Formula & Symmetry & System & Theory & Remark & Result & experimental value \\
\hline
orthorhombic gadolinium orthoferrite & - & - & HSE06+D3 & without LO-TO splitting & highest zone-center phonon 688 cm-1 & highest zone-centre phonon = 640.5 cm⁻¹ (powder, 80 K, Raman) \\
triclinic silver dimolybdate & - & - & r²SCAN & - & volume 13 Å³/atom & volume = 13.37 Å³/atom (diffraction) \\
vanadium aluminum carbide MAX phase & - & - & optB88-vdW & - & isotropic shear modulus 129 GPa; isotropic Young's modulus 310 GPa; isotropic Poisson's ratio 0.199; elastic constant C11 331 GPa; elastic constant C12 73.0 GPa; elastic constant C13 106 GPa & shear modulus = 116 GPa (polycrystal, ultrasonic speeds of sound), Young's modulus = 235 GPa, Poisson's ratio = 0.2 (211 MAX phase) \\
antimonselite (antimony selenide) & - & - & HSE06, corrected for spin-orbit coupling & - & theoretical least direct gap 1.45 eV & smallest direct gap = 1.17 eV (orthorhombic, 298 K) \\
chalcopyrite CdGeAs2 & I-42d & on the r2SCAN+rVV10 structure & r2SCAN+rVV10 with independent particles and G0W0's gap & - & electronic permittivity 13.7 & electronic permittivity = 12.984 (chalcopyrite, along c) \\
delafossite LaCuO2 & - & - & vdW-DF2 & - & lattice constant a 3.924 Å; lattice constant c 17.456 Å & a = 3.833, c = 17.092 Å (delafossite) \\
berthierite (FeSb2S4) & Pnma & - & PBE & - & longitudinal speed of sound 3.96 km/s; transverse speed of sound 2.28 km/s; Debye temperature 273 K & Debye temperature = 247 K (orthorhombic berthierite, ceramic, calorimetric, heat capacity below 6 K) \\
tetragonal LiBa4Ga5Se12 & P-421c & - & SCAN & - & volume 28 Å³/atom & volume = 27.35 Å³/atom (93 K, diffraction) \\
monoclinic SnGeS3 & P21/c & - & PBEsol & - & formation energy -0.4 eV/atom & - \\
Sm2Mn3Sb4S12 & C2/m & - & rev-vdW-DF2 & 4f moments left out & spin moment of Mn 4.01 μB & - \\
zinc-blende aluminum nitride & - & - & r2SCAN+D4 & - & theoretical band gap 4.0 eV & band gap = 5.34 eV (zincblende) \\
zinc-blende BeSe & F-43m & - & LDA & - & volume 16 Å³/atom & - \\